cubic silver oxide (space group Pn-3m) was studied in PBE (remark: doubtful), where its shear modulus (Hill average) equals 1.05 GPa, its Young's modulus (Hill average) equals 3.14 GPa, its elastic constant C11 equals 73.41 GPa, its elastic constant C12 equals 71.78 GPa, its elastic constant C44 equals 1.25 GPa and its Poisson's ratio (Hill average) equals 0.493.
Within r2SCAN, monoclinic ordered Sn₀.₂₅Si₀.₇₅O₂ (space group C2/m) ((010) biaxial strain, ε = -2%) is found to have a theoretical smallest direct gap of 4.531 eV.
rhombohedral HfSi₄C₅ (space group R3m) was studied in GFN1-xTB (tight binding), where its elastic constant C33 equals 344.2 GPa and its elastic constant C44 equals 6.21 GPa.
trigonal GeHg₂SnO₅ (space group P3m1) (under 1.5 GPa) was studied in PBE+D3(BJ), where its density of states within about 0.2 eV of the Fermi level equals 0.192 states/eV per atom.
As measured, CrTe (NiAs type, P63/mmc) has an ordered moment of 2.45 μB (for Cr). NiAs-type chromium monotelluride (space group P6₃/mmc) (antiferromagnetic order between adjacent (10-10) planes) was studied in PBE, where its density of states within about 0.4 eV of the Fermi level equals 0.681 states/eV per atom, its largest spin moment on one atom equals 3.431 μB and its energy relative to the ferromagnetic start equals 90.67 meV per Cr atom.
Li3In (space group Fm-3m) was studied in PBEsol, where its bulk modulus equals 26 GPa.
MnP-type iron monophosphide was studied in AM05, where its net magnetic moment equals 0.00 μB/atom.
Within PBE, tetragonal ordered Mg₀.₈Zn₀.₂S (space group I4/m) is found to have a formation energy of -1.24 eV/atom.
Within PBEsol, LiAgF2 (space group R-3m) is found to have a volume of 10.8 Å³/atom.
As measured, SnO2 (P42/mnm) has a volume of 11.91 Å³/atom (diffraction). Within PBEsol, tetragonal SnO₂ (tin dioxide) (space group P4₂/nmc) (remark: doubtful) is found to have a volume of 11.4 Å³/atom.
CdSnS2 (space group P4mm) was studied in PBEsol (remark: doubtful), where its density of states within about 0.2 eV of the Fermi level equals 0.132 states/eV per atom.
Measurements on FeNiGe (P63/mmc) find a = 4.025, c = 5.085 Å (300 K, powder X-ray diffraction). Ni2In-type FeNiGe was studied in PBEsol (remark: not the ground state), where its density equals 8.909 g/cm³, its mean distance to the nearest neighbour equals 2.378 Å, its lattice constant a equals 4.015 Å, its lattice constant c equals 4.997 Å and its mean distance from the Ni site to its 11 nearest neighbours equals 2.523 Å.
Within PBE+SOC, α-tungsten trioxide (space group P4/nmm) (under biaxial strain of -1.5% in the (100) plane, other dimensions fixed) (remark: doubtful) is found to have a hole mass (harmonic mean over directions) of 1.647 m_e.
Within r2SCAN, SnSi5 (space group P3m1) (remark: doubtful: the gap is so narrow that the bands may be inverted) is found to have a mean electron effective mass of 0.29 m_e.
hexagonal ordered InSe₀.₅S₀.₅ (space group P6₃mc) was studied in PBEsol+D3, where its mean electron effective mass equals 0.09 m_e.
Within PBE, a 2D sheet of GeBi₂Te₄ (in-plane uniaxial ε = +1%, ⊥ shortest lattice translation) (remark: doubtful) is found to have an electron affinity of 4.37 eV.